Calculated properties

Compound & Space group & Theory & ε$_{s}$ & observed \\
\hline
NdPaO$_{4}$ & I4$_{1}$/amd, tetragonal & r2SCANh & 24.7 & - \\
Pb$_{2}$Hf$_{7}$O$_{16}$ & R$\bar{3}$, rhombohedral & r²SCAN & 30.0 & - \\
YScO3 & Pnma & r²SCAN & 26.3 & YScO3 (amorphous): static permittivity = 17 (film) \\
Ruddlesden-Popper Sr$_{2}$TiO$_{4}$ & - & r²SCAN & 59.7 & static permittivity = 37.4 (Ruddlesden-Popper n=1, ceramic, 300 K, dielectric measurement) \\
La$_{2}$Cu$_{2}$O$_{5}$ & Pbam, orthorhombic & r2SCAN+U, with HSE06's ε∞ & 26.0 & - \\
SrSc4Si5O17 & P21/m & r2SCAN0 & 9.2 & - \\
MnTiSiO$_{5}$ & P$\bar{1}$, triclinic & r2SCAN+U, with HSE06's ε∞ & 46.6 & - \\
Na$_{2}$Mg$_{2}$Al(PO$_{4}$)$_{3}$ & Iba2, orthorhombic & r²SCAN & 12.2 & - \\
Ba$_{7}$SrCaSi$_{12}$O$_{15}$(CN$_{2}$)$_{6}$N$_{8}$ & P1, triclinic & PBE0 & 8.5 & - \\
BeGa$_{2}$O$_{4}$ & R$\bar{3}$, rhombohedral & r²SCAN & 7.1 & - \\
monoclinic HfO$_{2}$ & - & r²SCAN & 17.7 & static permittivity = 18 (monoclinic, 298 K, approximate) \\
Ge2B2As4O13 & Pba2 & HSE & 4.5 & - \\
Se$_{2}$O$_{5}$ & P2$_{1}$/c, monoclinic & r2SCAN+D4 & 9.3 & - \\
Na$_{3}$Li$_{2}$Cu$_{3}$Ti$_{4}$O$_{12}$ & C2/m, monoclinic & r2SCANh & 22.9 & - \\
NaMg4V3O12 & I-42d & r²SCAN & 8.7 & - \\
TiGeWO$_{6}$ & Cc, monoclinic & r2SCANh & 42.4 & - \\